Calculated properties

When Ge1 Si2 (#44) (+1.6% equibiaxial strain in (001)) is calculated with DFT (PBE), the calculated smallest direct gap is 1.008 eV.
We ran MACE-MPA-0 (machine-learned potential) on Al1 Au1 Co2 O4 (#12) (remark: doubtful: it relaxed to a cell whose proportions differ from the given one's by over 8%) and found that its arithmetic mean of the Voigt and Reuss shear moduli is 39.58 GPa, its Hill Young's modulus E$_H$ is 103.5 GPa, its Poisson's ratio (Hill) is 0.307, its speed of sound (longitudinal, polycrystalline) is 4.509 km/s, its v$_t$ (polycrystal) is 2.377 km/s and its elastic Debye temperature θ$_D$ is 345.4 K.
When C1 N3 Ti4 (#12) (+1.6% strain applied along the [100] axis) is calculated with DFT (PBE), the calculated bandgap is 0.00 eV.
When Hf1 N1 Nb1 O3 (#4) is calculated with DFT (PBEsol), the elastic Debye temperature θ$_D$ is 545.6 K.
We ran PBE+D3(BJ) on LuTe (F-43m) and found that its electronic density of states near the Fermi level (within about 0.2 eV) is 0.615 states/eV per atom, its ⟨v$_F$⟩ is 5.082 10⁵ m/s and its total energy with respect to the NaCl-type structure is 507.5 meV atom⁻¹.
When Li2SnWS6 (R3) is calculated with PET-OMat-S (machine-learned potential), the mean atomic volume is 22.2 A^3/atom.
We ran MS2 on wurtzite GaP (#186) (+1% strain applied along the [11$\bar{2}$0] axis) and found that its E$_{strain}$ is 0.890 meV atom⁻¹ and its uniaxial stress (tension positive) is 1.392 GPa.
We ran DFT (PBE) on Fe3 Li3 Nb1 O8 (#166) (remark: doubtful) and found that its spin polarization around the Fermi energy is -76.28 %.
We ran DFT (PBE) on Ge (at a pressure of 8 GPa) and found that its arithmetic mean of the Voigt and Reuss shear moduli is 51.90 GPa, its Hill Young's modulus E$_H$ is 131.7 GPa, its c$_{11}$ is 143.9 GPa, its c$_{12}$ is 70.81 GPa and its c$_{44}$ is 65.67 GPa. In the lab, Ge (Fd-3m) at ambient pressure shows a shear modulus of 56.4 GPa (isotropic-solid value), a Young's modulus of 132 GPa, a C11 of 128.9 GPa (single crystal, 300 K) and a C44 of 67 GPa (single crystal, 293 K, ultrasonic). In the lab, Ge (diamond, Fd-3m) at ambient pressure shows a C12 of 47.9 GPa (single crystal).
We ran DFT (PBEsol) on Ge3 Si11 (#160) (-0.5% strain applied along the [0001] axis) (remark: doubtful: the gap is so narrow that the bands may be inverted) and found that its m$_h$* (harmonic average over directions) is 0.194 m0.
We ran HSEsol on molybdomenite (PbSeO$_3$) and found that its calculated bandgap is 3.95 eV. In experiments on it, the band gap is 3.17 eV.
We ran PET-MAD-S 1.6 (machine-learned potential) on Ga1 N2 Y1 (#123) and found that its mean atomic volume is 12.5 A^3/atom.